Calculated properties

Compound & Space group & Method & Volume [Å³ per atom] & expt. \\
\hline
MgZnF4 & P21/c & r2SCAN & 11 & - \\
Li$_7$PS$_2$ & P3m1, no. 156 & PBE & 15 & - \\
lutetium tantalate & I4$_1$/a, no. 88 & r²SCAN+rVV10 & 12 & LuTaO4 (P2/c): volume = 11.92 Å³/atom (diffraction) \\
Zr2SI2 & P-3m1 & PBE & 29 & - \\
CuAu-type BiLi & - & r2SCAN & 24 & - \\
Cu$_2$SrO$_2$ & I4$_1$/amd, no. 141 & HSE06 & 15 & - \\
TaNaKr$_2$Cl$_6$ & Fm$\bar{3}$m, no. 225 & r²SCAN+rVV10 & 28 & - \\
KBaPd3Au & R3m & r2SCAN & 21 & - \\
HfGa$_2$Se$_4$ & P$\bar{3}$m1, no. 164 & r²SCAN+D4 & 25 & - \\
Eu2SnF6 & I4/mmm & r²SCAN+rVV10 & 16 & - \\
manganese sulfide & P6$_3$mc, no. 186 & HSE06 & 22 & MnS (F-43m): volume = 21.95 Å³/atom (diffraction) \\
Pb$_2$Hg$_2$TmNa$_3$ & P4/mmm, no. 123 & r2SCAN & 26 & - \\